According to DFT-r2SCAN, MgNi2Ga2 [P-3m1] has a bulk modulus B0 of 114 GPa.
At the DFT-r2SCAN level, In2MgSr3 [P4/mmm] shows a bulk modulus B0 of 27 GPa.
At the DFT-r2SCAN level, Y2Cu4GaAl3 [P-4m2] shows a bulk modulus B0 of 101 GPa.
According to DFT-r2SCAN, BiLaO3 [Pnma] has a bulk modulus B0 of 93 GPa.
According to DFT-r2SCAN, Sn4NiLu [Cmmm] has a bulk modulus B0 of 74 GPa.
According to DFT-r2SCAN, ZrTaCu [P4/nmm] has a bulk modulus B0 of 143 GPa.
At the DFT-r2SCAN level, Ti5Si3 (pentatitanium trisilicide) [I4/mcm] shows a bulk modulus B0 of 141 GPa. In experiments on Ti5Si3 (P63/mcm), the bulk modulus is 140 GPa (single crystal, Hill average of elastic constants measured by resonance).
According to DFT-r2SCAN, Mo6NbTa [P4/mmm] has a bulk modulus B0 of 254 GPa.
According to DFT-r2SCAN, Zr2PrF11 [Ibam] has a bulk modulus B0 of 88 GPa.
At the DFT-r2SCAN level, Ti4VS8 [R-3m] shows a bulk modulus B0 of 62 GPa.
At the DFT-r2SCAN level, In2Zn2Mg2Sr [R-3m] shows a bulk modulus B0 of 44 GPa.
According to DFT-r2SCAN, TaNb12Sn3 [Pmmm] has a bulk modulus B0 of 174 GPa.
At the DFT-r2SCAN level, Zn5Y [P6/mmm] shows a bulk modulus B0 of 92 GPa.
According to DFT-r2SCAN, MgPdAu2 [P4/mmm] has a bulk modulus B0 of 137 GPa.
At the DFT-r2SCAN level, InVSc2C [P4/mmm] shows a bulk modulus B0 of 114 GPa.
At the DFT-r2SCAN level, AuMoV2 [P4/mmm] shows a bulk modulus B0 of 186 GPa.
According to DFT-r2SCAN, HfScAs2 [R-3m] has a bulk modulus B0 of 111 GPa.
At the DFT-r2SCAN level, CuCoYGe2 [I-4m2] shows a bulk modulus B0 of 114 GPa.
According to DFT-r2SCAN, Ga2ZnIr4Mg [P4/mmm] has a bulk modulus B0 of 225 GPa.
According to DFT-r2SCAN, KI2F12H [I4/mcm] has a bulk modulus B0 of 20 GPa.
According to DFT-r2SCAN, Nb6MoIr [Amm2] has a bulk modulus B0 of 215 GPa.
According to DFT-r2SCAN, MgGeP2 (magnesium germanium phosphide) [P-4m2] has a bulk modulus B0 of 72 GPa.
According to DFT-r2SCAN, Sc2HfNi4Si4 [Immm] has a bulk modulus B0 of 163 GPa.
According to DFT-r2SCAN, Ir7Dy4Ge6 [Im-3m] has a bulk modulus B0 of 174 GPa.
According to DFT-r2SCAN, Y2Pd3AgSi4 [P-4m2] has a bulk modulus B0 of 134 GPa.
According to DFT-r2SCAN, Rh6B2P [C2/m] has a bulk modulus B0 of 232 GPa.
At the DFT-r2SCAN level, Y2WO6 (yttrium oxytungstate) [P42/mnm] shows a bulk modulus B0 of 176 GPa.
According to DFT-r2SCAN, HfNbCAs [P-3m1] has a bulk modulus B0 of 199 GPa.
At the DFT-r2SCAN level, ZrTiO4 (zirconium titanate) [P1] shows a bulk modulus B0 of 192 GPa. When ZrTiO4 (columbite-type (alpha-PbO2), disordered cations, Pbcn) is measured, the bulk modulus is 144 GPa (ceramic, 300 K, high-pressure x-ray diffraction).
At the r²SCAN+rVV10 level, WMo3Se8 [P-6m2] shows a bulk modulus B0 of 50 GPa.
At the DFT-r2SCAN level, Rh4TaMg3 [R-3m] shows a bulk modulus B0 of 158 GPa.
At the r²SCAN+U level, TiMnSr3O7 [I4mm] shows a bulk modulus B0 of 153 GPa.